{"formula": "F3MoNa3O3", "sg": "R3", "xc": "HSE06", "volume [Å³ per atom]": 13.4, "lab value": "volume = 13.31 Å³/atom (diffraction)"}
{"formula": "(311) Rh3Sc surface", "sg": "Pm-3m", "case": "3.5 Å thick film", "xc": "r2SCAN+rVV10", "work function [eV]": 4.08}